When CdI2-type hafnium diselenide (at 1 gigapascals) is calculated with PBE+D3(BJ), the average volume per atom is 23.5 Å^3/atom.

We ran GGA-PBEsol on SnPb4SeTe4 (space group R3m, No. 160) and found that its crystallographic density Dx is 8.002 g/cm³, its average nearest-neighbor distance ⟨dNN⟩ is 3.149 Å, its unit-cell parameter a is 4.485 Å, its cell parameter along the c axis is 54.93 Å and its ⟨dNN⟩ (Pb site, 6-fold coordination) is 3.179 Å.

We ran B3PW91 on SiGe (space group Pmna, No. 53) and found that its calculated minimum direct energy gap is 1.631 eV.

We ran DFT-LDA on alpha-SnCN2H5I3 (space group Amm2) (-1.5% uniaxial strain along [010]) and found that its average volume per atom is 19.4 Å^3/atom. In the lab, unstrained SnCN2H5I3 (Amm2) shows a volume of 21.13 Å³/atom (340 K, diffraction).

When GeTe3S (space group Cm, No. 8) is calculated with HSE, the calculated band gap Eg is 0.00 eV.

We ran DFT-LDA on SnSi3 (space group P3m1, No. 156) and found that its average volume per atom is 22.6 Å^3/atom.

When wurtzite cadmium selenide (space group P63mc, No. 186) ((11-20) plane strained biaxially by +1.6%) is calculated with GGA-PBEsol, the lowest optical phonon frequency at Γ (imaginary shown as negative) is 33.10 1/cm.

We ran DFT-LDA on dhcp aluminum (space group P63/mmc, No. 194) (P63/mmc symmetry prior to optimization) and found that its ΘD (elastic) is 435.9 K. In experiments on Al (3-layer polytype, Fm-3m), the Debye temperature is 394 K (calorimetric, Debye curve fitted where Cm = half of 3R).

We ran GGA-PBE on cubic niobium nitride and found that its enthalpy of formation is -0.99 eV/atom. Experimentally, NbN (phase not stated) has a formation enthalpy of -246.7 kJ/mol (298 K).

We ran GGA-PBEsol on a freestanding sheet of rhodium dioxide (RhO2) (biaxial in-plane strain ε = +1%) (remark: without LO-TO splitting) and found that its ω_max(Γ) is 545 1/cm.

We ran PET-OMat-S (machine-learned potential) on NaTiAs (space group P4/nmm, No. 129) (remark: without LO-TO splitting) and found that its ω_max(Γ) is 291 1/cm.

We ran MACE-MPA-0 (machine-learned potential) on InGaAs2 (space group P3m1, No. 156) and found that its enthalpy of formation is -0.27 eV/atom.

We ran PBEsol+SOC on Th2AsN2 (space group I4/mmm, No. 139) (at 2 gigapascals) and found that its calculated band gap Eg is 0.00 eV.

When ScInO3 (space group R3c) (+2.4% biaxial strain in the (0001) plane, other dimensions held) is calculated with mBJ, the calculated minimum direct energy gap is 4.447 eV.

When Hf2TiS6 (space group C2/m, No. 12) ((001) plane strained biaxially by -1%) is calculated with LAK, the electron effective mass is 0.73 m_e.

When ScInAl2N4 (space group Pm) is calculated with MACE-MPA-0 (machine-learned potential) (remark: without LO-TO splitting), the ω_max(Γ) is 670 1/cm.